Task: estimate the SevenNet-0+D3(BJ) (machine-learned potential) result for hexagonal SiO2 [P6322] (+2.4% (0001) biaxial strain).
Answer: volume 16.4 Å³ per atom
Experimentally, unstrained SiO2 (P3221) has a volume of 12.55 Å³/atom (diffraction).